Simulation summary

* ZrSiSe (P4/nmm, no. 129): DFT (PBEsol) formation energy -1.18 eV/atom
* Ti2CN (P-6m2, no. 187): PET-OMat-S (machine-learned potential) formation energy -1.20 eV/atom
* WGeC2 (R3m, no. 160): r2SCAN meta-GGA formation energy 0.57 eV/atom
* MgZn2SSe2 (I-4m2, no. 119): DFT (PBEsol) formation energy -0.87 eV/atom
* CuAg3I4 (P-43m): DFT (PBEsol) formation energy -0.33 eV/atom
* Ru2Al3 (I4/mmm, no. 139): r2SCAN meta-GGA formation energy -0.77 eV/atom
* TiVB2 (P4/mmm, no. 123): DFT-LDA formation energy -0.42 eV/atom
* LaPt2B2C (I4/mmm, no. 139): DFT (PBEsol) formation energy -0.67 eV/atom
* CoRuAl2 (P4/mmm), 1 + 1 superlattice: DFT (PBEsol) formation energy -0.62 eV/atom
* Ta3TiC4 (Pm-3m, no. 221): PET-MAD-S 1.6 (machine-learned potential) formation energy -0.85 eV/atom
* ZrCu2Zn (Fm-3m, no. 225): DFT (PBEsol) formation energy -0.24 eV/atom
* zinc-blende BP (F-43m): SevenNet-l3i5 (machine-learned potential) formation energy -0.42 eV/atom [observed: formation enthalpy = -115 kJ/mol (give or take 0.024, from β-rhombohedral boron and white phosphorus, at 298 K, by fluorine combustion calorimetry)]